First-principles data

formula, space group, system, theory, remark, result, measured
Zr2S2SeTe, P3m1, under biaxial strain of +1.5% in the (0001) plane, rVV10, -, frequency of the lowest Γ-point optical mode (negative values denote imaginary frequencies) 25.88 cm-1, -
AlNiCu4, P4/mmm, -, PBEsol+DMFT, -, long-time d-shell moment in the paramagnet (maximum over sites) 0.148 μB; max. d-shell μ_inst 0.977 μB; mass enhancement m*/m 1.376, -
LaYH4, P4/nmm, "m/n superlattice, m = 2, n = 2", vdW-DF-C09, -, atomic volume 13.0 Å^3/atom, -
PbHgSeTe, P3m1, -, hybrid DFT (HSE06), -, calculated minimum direct band gap 0.241 eV, -
Sc2PO, R-3m, -, MACE-MPA-0 (machine-learned potential), -, frequency of the lowest Γ-point optical mode (negative values denote imaginary frequencies) 134.7 cm-1, -
VAu2, I4/mmm, -, HISS, not the ground state; doubtful; without LO-TO splitting, highest phonon wavenumber at q = 0 (without LO–TO splitting) 204 cm-1, -
tetragonal PbTiO3, P4mm, -1.2% uniaxial strain along [100], hybrid DFT (HSE06), -, calculated minimum direct band gap 3.914 eV, -
atokite (Pd3Sn), -, under biaxial strain of +3% in the (110) plane, hybrid DFT (HSE06), -, atomic volume 16.5 Å^3/atom, unstrained Pd3Sn (Pm-3m): volume = 15.71 Å³/atom (diffraction)
V10CoNi, C2/m, -, r²SCAN+rVV10, -, heat of formation -0.07 eV atom⁻¹, -
AgP2, P21/c, under biaxial strain of +1% in the (100) plane, DFT (r2SCAN), -, "frequency of the lowest Γ-point optical mode (negative values denote imaginary frequencies) 52.84 cm-1; κl,avg (300 K) 1.205 W/m-K; average κL at room temperature (isotopically pure) 1.206 W/m-K", "unstrained AgP2 (P21/c): thermal conductivity = 1.2 W/(m K) (polycrystal, 295 K, less the electrons' part, lattice part of the measured thermal conductivity)"
delta-GaSe, P63mc, +2% axial strain along [11-20] at fixed cross-section, rVV10, without LO-TO splitting, highest phonon wavenumber at q = 0 (without LO–TO splitting) 283 cm-1, "unstrained GaSe (ε, P-6m2): highest zone-centre phonon = 307.8 cm⁻¹ (single crystal, 298 K, A1', highest Raman-active mode, Raman scattering)"
NiAlGe, F-43m, pressurized to 12 GPa, N12, -, calculated band gap 0.00 eV, -
La3AlS, Pm-3m, -, DFT (r2SCAN), without LO-TO splitting, highest phonon wavenumber at q = 0 (without LO–TO splitting) 360 cm-1, -
Ta2Nb4Mo5W, Cm, -, HSEsol, -, calculated band gap 0.00 eV, -
Ti6NbMoC4, R3m, -, SevenNet-l3i5 (machine-learned potential), -, Hill shear modulus 68.93 GPa; isotropic Young's modulus in the Voigt–Reuss–Hill (VRH) scheme 180.8 GPa; elastic modulus C11 254.8 GPa; elastic modulus C12 122.4 GPa; elastic modulus C13 103.4 GPa; elastic modulus C33 268.7 GPa, -
MgCdZnS3, P63mc, -, DFT (PBEsol), -, "frequency of the lowest Γ-point optical mode (negative values denote imaginary frequencies) 27.60 cm-1; orientationally averaged electronic relative permittivity εr,∞ 5.426; κl,avg (300 K) 8.531 W/m-K; κL perpendicular to c at room temperature 9.690 W/m-K; κL,c(300 K) 6.214 W/m-K; average κL at room temperature (isotopically pure) 8.816 W/m-K", -
Hf3NbBi2P2, P3m1, -, hybrid DFT (HSE06), -, density of states N(E) averaged over approximately EF ± 0.2 eV 0.282 states/eV per atom, -
MgZnO2, Pmmn, -, PET-MAD-S 1.6 (machine-learned potential), -, "κl,avg (300 K) 12.09 W/m-K; average κL at room temperature (isotopically pure) 12.29 W/m-K", -
Sc2InAlN4, C2/m, -0.8% strain applied along the [100] axis, PBEsol on HSE06 bands + spin-orbit coupling, -, "300 K electron mobility averaged over x, y and z 149.2 cm² V⁻¹ s⁻¹; electron mobility along the stress direction at room temperature 131.6 cm² V⁻¹ s⁻¹; average μe perpendicular to the stress direction at room temperature 158.0 cm² V⁻¹ s⁻¹", -
TiV3O6, R3, -, TASK, -, total magnetic moment per atom 0.70 μB/atom, -
Mg2Cd4TeSSe4, C2/m, -, DFT (r2SCAN), -, shortest Se nearest-neighbour distance 2.742 angstrom; longest Se–neighbour distance in the first coordination sphere 2.908 angstrom, -
NiPtPd8Bi2, C2/m, at 3 GPa, DFT (r2SCAN), -, frequency of the lowest Γ-point optical mode (negative values denote imaginary frequencies) 70.40 cm-1, -
ZnBiI, Cmcm, +1.6% axial strain along [001] at fixed cross-section, r²SCAN+D3(BJ)-ATM, doubtful: the gap is so narrow that the bands may be crossed or inverted, calculated minimum direct band gap 0.075 eV, -
Ag3Zn, Pm-3m, -, DFT (r2SCAN), -, calculated band gap 0.00 eV, -